According to DFT (PBEsol), layered LiMoO2 (11-20) (space group R-3m) (t_film = 5.5 Å) has an avg. NN distance rNN of 1.955 Å, a slab thickness between the outermost nuclei of 4.186 Å and a minimum distance between any two atoms of 1.894 Å.
According to r2SCAN meta-GGA, the (11-20) facet of Y2GaInN4 (yttrium gallium indium nitride) (space group R-3m) (t_film = 5.0 Å) has a calculated minimum vertical band gap of 0.256 eV.
At the DFT (PBE) level, silicon-I (001) (4.1-Å-thick slab passivated with hydrogen) shows a γ (relative to bulk and molecular H2) of 0.463 J/m².
According to DFT (PBE), a (100) film of NbMo (about 8 Å thick) has a WF of 3.73 eV.
At the DFT-LDA level, Al substituting for Ge in Ti2SiGe (space group Pmmm) (under -1.2% of biaxial strain in the (100) plane (on the ordered crystal's own axes), 1 in 8) (remark: doubtful: it includes the strain energy of another functional's geometry) shows a ΔE_sub of 0.27 eV.
According to PET-OMAD-S (machine-learned potential), monoclinic gallium(III) selenide has a volume of 24.3 Å^3/atom. In experiments on Ga2Se3 (Cc), the volume is 24.56 Å³/atom (diffraction).
According to TPSS, the (0001) surface of corundum-type In2O3 (space group R-3c) (7.3 Å film) has an IP of 6.44 eV. Experiment gives In2O3 (Ia-3) an ionisation energy of 8.15 eV.
At the PBE+D3(BJ) level, HfSnTe3S (space group Pm) (remark: doubtful) shows an electronic DOS in a window of about ±0.2 eV centered on the Fermi energy of 0.276 states/eV per atom.